DFT results

According to HSE03, an Ir_Al⁰ center (next to 3 Ir) in trigonal IrAg₂CuAl₄ [P3m1] (32 atoms per supercell) has a DOS within ~0.4 eV of E_F of 0.255 states/eV per atom.
At the HSE06 hybrid DFT level, tetragonal Ba₃EuH₄Cl₄ [I4mm] shows a net magnetization of 0.58 μB per atom.
At the DFT (PBEsol) level, a Sb_Te center in monoclinic Pb₆S₅Te [P2/m] (substitution level 1/4) (remark: doubtful) shows an energy of substitution of 1.12 eV.
At the r²SCAN+SOC level, the (001) surface of Pt2Cu [Cmcm] (7.7 Å film) shows a surface formation energy of 2.09 J m-2.
According to HSE06 hybrid DFT, tetragonal Ba₂Zn [I4/mcm] has a calculated energy gap of 0.00 eV.
According to DFT (PBEsol), a Be_Ga center in B2 CoGa [Pm3̄m] (substitution level 1/16) has a DOS within ~0.4 eV of E_F of 0.576 states/eV per atom.
According to r²SCAN-L, tetragonal WRu₂Pt [P4/mmm] has a DOS within ~0.4 eV of E_F of 0.591 states/eV per atom.
According to r²SCAN+SOC, a v_Ba⁰ center in cubic BaB₆ [Pm3̄m] (supercell size: 56 atoms, chemical potential limit: Ba-rich) has an E_f of 6.03 eV.
At the DFT (PBEsol) level, a neutral Sn-on-Zr antisite (next to 3 C) in Zr4Sn2CN [P-3m1] (32-atom cell, from the pure elements) shows an E_f of 4.13 eV.
At the r2SCAN meta-GGA level, K substituting for Ca in CaSnO3 [R-3] (1 in 6) shows a calculated largest energy gap near the Fermi level of 3.467 eV and a calculated HOMO-LUMO gap of 0.000 eV. Experimentally, undoped CaSnO3 (R-3) has a band gap of 4.4 eV (powder, optical absorption).
According to DFT (PBEsol), tetragonal MoSi₇C₈ [I4̄m2] has a DOS within ~0.4 eV of E_F of 0.269 states/eV per atom, a spin polarization near the Fermi level of -0.04 % and a largest local spin magnetic moment μ_spin of 0.074 μB.
According to r2SCAN meta-GGA, a v_Zr⁰ center in tetragonal MgZr₂Pt₂ [P4/mbm] (30 atoms per supercell, pure elements as reference) has an E_f of 3.59 eV.